First-principles data

BeSO4 (space group I-4); r²SCAN; calculated band gap: 7.89 eV
ordered Ga0.8In0.2N (space group R-3m), ε_biax = +0.5% in the (0001) plane; HSEsol; calculated band gap: 1.55 eV [measured: Ga0.8In0.2N (alloy, P63mc): band gap = 2.58 eV (film, 51 nm, band-edge photoluminescence peak)]
ordered Sn0.5Ge0.5Se0.5Te0.5, sheet, +1.6% uniaxial strain along the shortest lattice vector; HSE06@PBE; calculated band gap: 0.94 eV
gamma-Ge3N4 (space group Fd-3m), +1% biaxial strain in the (111) plane; HSE06@PBE; calculated band gap: 3.21 eV
tetragonal BiOCl (space group P4/nmm), uniaxial strain ε = +2% along [001]; HSE06@PBE; calculated band gap: 3.62 eV [measured: unstrained BiOCl (matlockite, P4/nmm): band gap = 3.3 eV (indirect, approximate)]
SiO2 (space group Ama2); HSE06@PBE; calculated band gap: 7.58 eV [measured: SiO2 (quartz, P3121): band gap = 9.0 eV (approximate)]
rutile MgF2 (space group P42/mnm), +1% biaxial strain in the (001) plane; HSE06@PBE; calculated band gap: 9.28 eV [measured: unstrained MgF2 (P42/mnm): band gap = 12.4 eV (reflectance)]
In2GaPSb2 (space group I-4m2); PBE0; calculated band gap: 1.01 eV
ordered Hf0.5Zr0.5S2 (space group P3m1); GW (G0W0@PBE); calculated band gap: 1.86 eV
Al3B5N8 (space group Pm), pressurized to 1 GPa; r²SCAN; calculated band gap: 1.74 eV
ordered MgGe0.5Si0.5N2 (space group P2_1); HSE06@PBE; calculated band gap: 4.86 eV
Au2Se3 (space group Fdd2); mBJ; calculated band gap: 0.00 eV